First-principles data

Compound  Space group  System  Method  Remark  E$_{vac}$ − E$_{CBM}$ [eV]  measured
(100)-oriented PdCs$_2$I$_2$Cl$_4$ surface  #139  16.1 Å thin film  r2SCAN  -  5.6  -
(101)-oriented Tl$_2$SeCl$_2$Br$_4$ surface  #87  17.4 Å thin film  HSE06  -  4.5  -
CrAlSe3  Cmc21  sheet, 2 layers  rVV10  -  5.1  -
(001)-oriented PdCs$_2$H$_2$ surface  #58  10.8 Å thin film  LDA  -  1.5  -
(111)-oriented vacancy-ordered double perovskite Cs$_2$TeCl$_6$ surface  #225  18.1 Å thin film  PBE0@PBE  -  2.7  -
(110)-oriented RhZrAs surface  #216  8.5 Å thin film  LDA  -  4.1  -
CrPO$_5$  -  two-dimensional crystal  mBEEF  -  6.2  -
(11-20)-oriented AuLiH$_2$ surface  #166  11.0 Å thin film  optB86b-vdW  doubtful: the k-points may have missed a band edge, or a crossing of bands  4.0  -
(101)-oriented MgBaPF surface  #129  7.8 Å thin film  r2SCAN  -  2.7  -
Rb3AuSn4  Pmmn  (100) surface, 14.1 Å film  PBEsol  -  2.6  -
(101)-oriented tetragonal HfO$_2$ surface  -  11.7 Å thin film  r2SCAN+D3(BJ)-ATM  -  2.3  HfO2 (phase not stated): electron affinity = 2.5 eV
MnCa$_2$Br$_6$  -  two-dimensional crystal  HSE12s  -  2.5  -
MoWS$_3$Se  #26  two-dimensional crystal, thickness of 2 layers  r2SCAN+D3(BJ)-ATM  doubtful  4.7  -
Rb2PtAs2  Cmcm  (100) surface, 13.2 Å film  HSE06  -  1.8  -
(100)-oriented HgLi$_2$SiSe$_4$ surface  #121  5.7 Å thin film  EV93  -  3.5  -
SnZrS$_4$  #31  two-dimensional crystal, thickness of 2 layers  r2SCAN+SOC  -  6.3  -
CaSb$_2$F$_{12}$  -  two-dimensional crystal  r2SCAN  -  5.1  -
MgCu2GeSe4  I-42m  (100) surface, 5.7 Å film  PBEsol  -  3.7  -
(010)-oriented VCsSSe$_2$ surface  #2  6.6 Å thin film  r2SCAN  -  4.1  -
(101)-oriented GaBaSbF surface  #129  8.3 Å thin film  TM  -  3.4  -
(001)-oriented Sn$_2$Pb$_5$S$_7$ surface  #2  9.2 Å thin film  HSE12s  -  3.8  -
(010)-oriented Hg$_2$Cd$_3$Se$_2$Te$_3$ surface  #8  9.0 Å thin film  r2SCAN  -  4.2  -
(110)-oriented SnRbCl$_2$I surface  #2  18.4 Å thin film  LDA  -  3.7  -
InCdTlBr$_6$  -  (11-20) slab, ~10 Å thick, outermost Br replaced by Cl  EV93  -  3.6  -
(11-20)-oriented Ga$_4$InN$_2$As$_3$ surface  #160  5.6 Å thin film  r2SCAN  doubtful: the cell's symmetry or starting geometry may have kept it from a lower structure  4.4  -
LiSrBi  P4/nmm  (100) surface, 9.6 Å film  PBEsol+D3  -  3.0  -
ZrF$_4$  #68  two-dimensional crystal, 1L  HSE06+D3  -  3.6  -
(110)-oriented K$_3$Sb$_2$ surface  #15  6.4 Å thin film  r2SCAN  -  1.3  -
Ba2Si3O8  P21/c  (001) surface, 13.9 Å film  HSE06  -  1.9  -
CsHgBrI2  P21/m  (010) surface, 16.8 Å film  v2-sregTM  -  3.7  -
(100)-oriented GeSe surface  #44  11.3 Å thin film  optB88-vdW  -  4.5  GeSe (Pnma): electron affinity = 4.27 eV (ionisation energy less the band gap)
BeCN2  I-4m2  (100) surface, 14.8 Å film  r2SCAN  -  2.1  -